## NiPdSe2 (Pnnm)
GGA-PBEsol results
volume: 16.5 Å³/atom

## BaAlGeF (P4/nmm)
PET-MAD-S 1.6 (machine-learned potential) results
volume: 22.0 Å³/atom

## bismuth tungstate (C2/m), under biaxial strain of -1% in the (100) plane
GGA-PBEsol results
volume: 13.6 Å³/atom
experiment: unstrained Bi2WO6 (C2/m): volume = 14.40 Å³/atom (diffraction)

## C7H7NO2S4 (P2_1/c), 1 GPa
HSE06+D3 results
volume: 11.5 Å³/atom
experiment: C7H7NO2S4 (P21/c) at ambient pressure: volume = 11.97 Å³/atom (100 K, diffraction)

## CaPd6Bi (Cmmm)
GGA-PBEsol results
volume: 16.6 Å³/atom

## Fe4Pd3Ni (I4/mmm), under biaxial strain of +1.6% in the (001) plane
GGA-PBEsol results
volume: 12.8 Å³/atom

## InAl3N3Sb (P3m1)
rev-vdW-DF2 results
volume: 15.1 Å³/atom

## Ni9In2GaN3 (P-3m1)
GGA-PBEsol results
volume: 10.9 Å³/atom

## Ba2IrO4 (P4/mmm)
r²SCAN results
volume: 19.1 Å³/atom

## strontium zirconium selenide (Pnma), under uniaxial strain of +1% in the [001] direction
MACE-MPA-0 (machine-learned potential) results
volume: 26.7 Å³/atom

## HfZrV4 (Cm)
PET-OMAD-S (machine-learned potential) results
volume: 15.8 Å³/atom

## Li7Mn5O12 (P2/m)
GGA-PBEsol results
volume: 8.1 Å³/atom

## C7H3ClN2O2 (P-1), at 3 GPa
HSE06+D3(BJ) results
volume: 10.6 Å³/atom
experiment: C7H3ClN2O2 (P-1) at ambient pressure: volume = 12.91 Å³/atom (294 K, diffraction)

## YGeNO2 (I2_12_12_1)
r²SCAN results
volume: 10.9 Å³/atom

## TiW3S4Se4 (P3m1)
HSE06+D3(BJ) results
volume: 18.1 Å³/atom

## CaFeIrGe2 (I-4m2)
MACE-MPA-0 (machine-learned potential) results
volume: 17.5 Å³/atom

## Fr2AsOF5 (I4mm)
LDA results
volume: 19.7 Å³/atom

## Y6O6TeS2 (P-31m)
MACE-MPA-0 (machine-learned potential) results
volume: 17.6 Å³/atom

## Tl2HgSnS4 (C2)
GGA-PBEsol results
volume: 26.0 Å³/atom

## Tl2Cu3Se4 (Fmmm)
MACE-MPA-0 (machine-learned potential) results
remark: doubtful: it relaxed to a cell whose proportions differ from the given one's by over 8%
volume: 24.7 Å³/atom

## InAlNAs (Pmm2)
r²SCAN results
volume: 18.2 Å³/atom

## SrMg2Sb2O8 (R-3), under biaxial strain of +2.25% in the (0001) plane
PET-MAD-S 1.6 (machine-learned potential) results
volume: 13.7 Å³/atom

## C10H10AuN2S8 (P-1)
rVV10 results
volume: 13.2 Å³/atom
experiment: volume = 13.30 Å³/atom (150 K, diffraction)

## strontium zirconate (R-3)
r²SCAN results
volume: 15.0 Å³/atom
experiment: SrZrO3 (Pnma): volume = 13.79 Å³/atom (diffraction)

## barium dititanate (Pnma), under uniaxial strain of -0.8% in the [010] direction
GGA-PBEsol results
volume: 13.5 Å³/atom
experiment: unstrained BaTi2O5 (C2): volume = 12.70 Å³/atom (293 K, diffraction)

## C4H5N3O2 (P1), -1% uniaxial strain along [010]
rVV10 results
volume: 9.2 Å³/atom
experiment: unstrained C4H5N3O2 (P1): volume = 9.69 Å³/atom (105 K, diffraction)

## Nb2Zr2Se7Te (Pm)
r2SCAN+D3(BJ) results
volume: 24.1 Å³/atom

## Ti3MoGa2 (Cmmm)
WC results
volume: 15.4 Å³/atom

## TaCu2Al (P63/mmc)
PET-OMat-S (machine-learned potential) results
volume: 14.4 Å³/atom

## HgP2 (R3m)
r2SCAN+rVV10 results
volume: 22.8 Å³/atom

## HfPtVS6 (P-31c)
rev-vdW-DF2 results
volume: 19.6 Å³/atom

## Sc2TeS (R-3m)
GGA-PBEsol results
volume: 20.5 Å³/atom